Simulation summary

[DFT (PBEsol)] Ag1 Mg3 Pt2 (P4/mmm): volume = 16.1 Å³/atom
[r2SCAN+rVV10] Mo1 Se1 Te1 (R3m), +1.5% equibiaxial strain in (0001): volume = 23.5 Å³/atom
[DFT (PBEsol)] chalcopyrite BeSiN2 (I-42d): volume = 8.3 Å³/atom; vs measured: BeSiN2 (Pna21): volume 8.36 Å³/atom (diffraction)
[r2SCAN meta-GGA] Ti3 Y1 (P63/mmc): volume = 20.8 Å³/atom